At the r2SCAN+D3(BJ) level, Hf2Zr2VSe10 [C2/m] shows a formation energy of -1.39 eV/atom.

According to MACE-MPA-0 (machine-learned potential), tetragonal Mo<sub>2</sub>Ta<sub>5</sub> [I4/mmm] has a formation energy of -0.12 eV/atom.

According to MS-B86bl, Au2Ag3 [Immm] (remark: doubtful: it includes the strain energy of another functional's geometry) has a formation energy of -0.06 eV/atom.

At the DFT (PBEsol) level, orthorhombic BiSnAu<sub>3</sub>Sb [Cmcm] shows a formation energy of -0.07 eV/atom.

According to PET-OMat-S (machine-learned potential), tetragonal Mn<sub>5</sub>WTa<sub>4</sub> [P4/mmm] has a formation energy of -0.22 eV/atom.

According to PET-OMat-S (machine-learned potential), Ag4Hg2SeSI4 [Cm] has a formation energy of -0.32 eV/atom.

At the SevenNet-0 (machine-learned potential) level, monoclinic Zr<sub>2</sub>HfNaO<sub>6</sub> [Cm] shows a formation energy of -3.03 eV/atom.

At the DFT (PBEsol) level, triclinic ordered BaSe<sub>0.5</sub>S<sub>1.5</sub> [P1] shows a formation energy of -1.47 eV/atom.

According to r2SCAN+rVV10, hexagonal ZnSnSeTe [P6<sub>3</sub>mc] has a formation energy of -0.40 eV/atom.

According to r2SCAN+SOC, orthorhombic Ir<sub>5</sub>Ti [Cmmm] has a formation energy of -0.49 eV/atom.

According to r2SCAN+rVV10, a free-standing 2D crystal of rhombohedral V<sub>2</sub>CAs<sub>2</sub> [R-3m] (1-layer slab) (remark: doubtful: it includes the strain energy of another functional's geometry) has a formation energy of -0.40 eV/atom.

According to DFT (r2SCAN), tetragonal SnCo<sub>2</sub>Ti [P4/mmm] (remark: doubtful: it includes the strain energy of another functional's geometry) has a formation energy of -0.21 eV/atom. Measurements on SnCo2Ti (Fm-3m) find a formation enthalpy of -154 kJ/mol (powder, 298 K, high-temperature direct synthesis calorimetry).

At the BEEF-vdW level, tetragonal HfBa<sub>2</sub>S<sub>2</sub>Se<sub>2</sub> [I4/mmm] (remark: doubtful: it includes the strain energy of another functional's geometry) shows a formation energy of -1.98 eV/atom.

According to DFT (r2SCAN), tetragonal Au<sub>4</sub>Pt<sub>4</sub>Zr [I4/mmm] has a formation energy of -0.36 eV/atom.

According to DFT (r2SCAN), monoclinic ordered K<sub>0.4</sub>Li<sub>0.6</sub>Br [C2/m] has a formation energy of -1.93 eV/atom.

At the WC level, rhombohedral CuNiSr<sub>2</sub> [R3m] (remark: doubtful: it includes the strain energy of another functional's geometry) shows a formation energy of -0.01 eV/atom.

According to hybrid DFT (HSE06), tetragonal Pt<sub>4</sub>Rh<sub>5</sub> [I4/mmm] (remark: doubtful: it includes the strain energy of another functional's geometry) has a formation energy of -0.01 eV/atom.

According to SOGGA, Ca2Pd2Sn3Ge [Cm] (remark: doubtful: it includes the strain energy of another functional's geometry) has a formation energy of -0.71 eV/atom.

According to optPBE-vdW, RbCdSbBr3Cl3 [P1, No. 1] (remark: doubtful: it relaxed to a cell whose proportions differ from the given one's by over 8%) has a formation energy of -1.32 eV/atom.

At the DFT (LDA) level, Ca2LaCu [P4mm] (remark: doubtful: it includes the strain energy of another functional's geometry) shows a formation energy of 0.02 eV/atom.

At the hybrid DFT (HSE06) level, Ba2ThAg2Se5 [C2/m] shows a formation energy of -1.62 eV/atom.

At the PET-OMat-S (machine-learned potential) level, monoclinic Sn<sub>2</sub>ZrSSe<sub>5</sub> [Cm] (remark: doubtful: it includes the strain energy of another functional's geometry) shows a formation energy of -0.65 eV/atom.

At the rev-vdW-DF2 level, BaSiSe3 [C2/m] (remark: doubtful: it includes the strain energy of another functional's geometry) shows a formation energy of -1.13 eV/atom.

According to SevenNet-l3i5 (machine-learned potential), tetragonal ordered Cd<sub>0.25</sub>Zn<sub>0.75</sub>O [I-42m] has a formation energy of -1.31 eV/atom.

According to MACE-MPA-0 (machine-learned potential), orthorhombic Al<sub>3</sub>Pt [Pnma] has a formation energy of -0.66 eV/atom.

According to DFT (LDA), monoclinic Cd<sub>6</sub>SSe<sub>2</sub>Te<sub>3</sub> [Cm] (remark: doubtful: it includes the strain energy of another functional's geometry) has a formation energy of -0.41 eV/atom.

At the rSCAN level, monoclinic ordered CsNa<sub>0.5</sub>Li<sub>0.5</sub>GeF<sub>6</sub> [C2] (remark: doubtful: it includes the strain energy of another functional's geometry) shows a formation energy of -2.95 eV/atom.

According to OFR2, trigonal ordered Zr<sub>0.25</sub>Ti<sub>0.75</sub>Se<sub>2</sub> [P-3m1] (remark: doubtful: it includes the strain energy of another functional's geometry) has a formation energy of -1.28 eV/atom.

According to rVV10, a free-standing 2D crystal of monoclinic VMo<sub>3</sub>Se<sub>7</sub>Te [Cm] (1-layer slab) has a formation energy of -0.43 eV/atom.

At the DFT (r2SCAN) level, tetragonal MoNbO<sub>4</sub> [I-4m2] shows a formation energy of -2.34 eV/atom.

According to DFT (LDA), monoclinic NiY<sub>2</sub>Si<sub>2</sub> [C2/m] (remark: doubtful: it includes the strain energy of another functional's geometry) has a formation energy of -0.90 eV/atom.

At the DFT (PBEsol) level, Ca2Pt2Sn [Immm] shows a formation energy of -0.91 eV/atom.